Simulation summary

Cu2SiO4 [I4_1/amd, no. 141], -1.5% uniaxial deformation along [001] by PBEsol => length of lattice vector a 5.408 angstrom, lattice constant c 9.998 angstrom, crystal density 4.978 g cm⁻³, avg. NN distance r_NN 1.728 angstrom, minimum first-shell distance around O 1.648 angstrom, distance from O to its farthest first-shell neighbor 1.648 angstrom
CdSn5O6 [P4mm] by PBE+D3(BJ) => average volume per atom 18 Å^3/atom
wurtzite zinc oxide [P6_3mc, no. 186], ε_biax = +3% in the (0001) plane, all other strains zero by Tersoff (force field) => total energy per atom referenced to zero strain 20.48 meV per atom, mean in-plane stress (negative in compression) 8.737 GPa
WSTe [R3m, no. 160], R3m atomic arrangement with 55% mixed pairs by MACE-MPA-0+D3(BJ) (machine-learned potential) => average volume per atom 22 Å^3/atom
ZrLi2SO6 [R3, no. 146] by PET-OMat-S+D3(BJ) (machine-learned potential) => incompressibility 154 GPa
rock-salt tungsten mononitride by r2SCAN (remark: doubtful: it includes the strain energy of another functional's geometry) => energy relative to the WC-type phase 455.7 meV per atom
intermetallic Na2MgSn [P6_3/mmc, no. 194] by PBEsol => average volume per atom 27 Å^3/atom; vs experiment: volume 27.85 Å³/atom (293 K, diffraction)
Co2Zr2AsSb [R3m, no. 160] by PBE (remark: doubtful) => directionally averaged hole effective mass (harmonic mean) 0.975 m_e
AuPd3 [Pm-3m], on the lattice of AuCu3 by r2SCAN => lowest Γ-point phonon frequency excluding acoustic modes (imaginary reported as negative) 179.6 1/cm
W2MoCrN4 [P3m1] by PET-OMat-S (machine-learned potential) (remark: without LO-TO splitting) => highest Γ-point phonon frequency 610 1/cm
willemite-II silicon nitride [I-43d, no. 220], +2% equibiaxial strain in (001) by PBEsol => lowest Γ-point phonon frequency excluding acoustic modes (imaginary reported as negative) 266.3 1/cm, ε_∞ (isotropic average) 4.787, isotropically averaged refractive index n(λ → ∞) 2.188, birefringence Δn (n_e − n_o) -0.017; vs experiment: unstrained Si3N4 (P63/m): electronic permittivity 4; unstrained Si3N4 (amorphous, noncrystalline): refractive index 2.022 (at 619.9 nm)
tungsten (W) [Im-3m, no. 229] by PBEsol => average volume per atom 16 Å^3/atom; vs experiment: volume 15.85 Å³/atom (298 K, diffraction)
AlTlPAs [Pmm2, no. 25] by PBE => average volume per atom 26 Å^3/atom
omega-phase titanium by LDA => ρλ perpendicular to the c-axis 11.40 10⁻¹⁶ Ω m², ρλ along the c-axis 12.70 10⁻¹⁶ Ω m², total energy relative to the hexagonal close-packed (A3) phase -24.21 meV per atom
VReS4, sheet, +2% biaxial strain in its plane by PBEsol => electron affinity 4.7 eV
Y2AgO4 [I4/mmm] by r2SCAN (remark: doubtful: it includes the strain energy of another functional's geometry) => enthalpy of formation -2.7 eV atom⁻¹
manganese(II) pyrophosphate (Mn2P2O7) [P2_1/c, no. 14], +1.6% equibiaxial strain in (001) by LDA (remark: not the ground state) => magnetization M 0.9 μB per atom
magnesium cadmium selenide MgCdSe2 [P3m1, no. 156], in the MgCdS2 lattice by PET-MAD-S 1.6 (machine-learned potential) => lowest Γ-point phonon frequency excluding acoustic modes (imaginary reported as negative) 23.09 1/cm
LiAg3Pd2H4 [Amm2], +1% uniaxial strain along [100] by PBE => N(E) within ~0.2 eV of E_F 0.131 states/eV per atom, total energy per atom referenced to zero strain 0.154 meV per atom, uniaxial stress (tension positive) 0.578 GPa
Ge4S3Se [Cmmm, no. 65] by PET-OMat-S (machine-learned potential) => incompressibility 60 GPa
lanthanum copper oxyselenide (LaCuOSe) [P4/nmm, no. 129] by r2SCAN => crystal density 6.816 g cm⁻³, avg. NN distance r_NN 2.441 angstrom, length of lattice vector a 4.055 angstrom, lattice constant c 8.814 angstrom, Se-site bond length averaged over the 4 nearest neighbours 2.507 angstrom; vs experiment: a = 4.066, c = 8.812 Å
LiNbO3 [R3m] by B3LYP => computed E_g 4.5 eV; vs experiment: LiNbO3 (R3c): band gap 4.0 eV (approximate value)
manganese niobium silicide MnNbSi2 [P2_1, no. 4], +1.6% uniaxial deformation along [010] by r2SCAN => magnetization M 0.5 μB per atom
cesium silver indium hydride Cs4AgInH8 [Cmmm, no. 65] by PBE => average volume per atom 28 Å^3/atom
CuPt-ordered AlGaAs2 [R3m, no. 160] by PBE => computed E_g 0.7 eV
manganese titanate (MnTiO3) [R3c, no. 161] by BLYP (remark: doubtful) => CBM effective mass 2.24 m_e
intermetallic AgAuSn [I4/mmm, no. 139], +3% uniaxial deformation along [110] by PBEsol => average volume per atom 20 Å^3/atom
Al8C4S3O [R3m, no. 160], +1.5% equibiaxial strain in (0001) by PW91 => computed direct gap E_g,dir 0.366 eV
beta-cobalt, FM spin arrangement by MS2 => N(E) within ~0.4 eV of E_F 0.656 states/eV per atom, near-E_F spin polarization -49.02 %, maximum local spin moment 1.762 μB; vs experiment: Co (cubic close-packed (fcc), nanocrystalline, Fm-3m): ordered moment 1.8 μB (film, 21.6 nm, for Co, 300 K, SQUID magnetometry)
NiPdGeSi [Pmn2_1, no. 31], -1% equibiaxial strain in (100) by r2SCAN => average volume per atom 14 Å^3/atom
zirconium tantalum cobalt silicide Zr2TaCo2Si3 [Cmc2_1, no. 36] by PET-OMat-S (machine-learned potential) => arithmetic mean of the Voigt and Reuss shear moduli 101.1 GPa, Young's modulus E in the Hill approximation 253.7 GPa, Poisson's ratio (Voigt–Reuss–Hill average) 0.254, polycrystalline longitudinal sound velocity 6.253 km s⁻¹, isotropic aggregate V_S 3.590 km s⁻¹, elastic-constant Debye temperature T_D 481.8 K
tantalum germanide TaGe [F-43m, no. 216], pressurized to 4 GPa by PBEsol => N(E) within ~0.2 eV of E_F 0.783 states/eV per atom, mean carrier speed at the Fermi energy 3.989 10⁵ m/s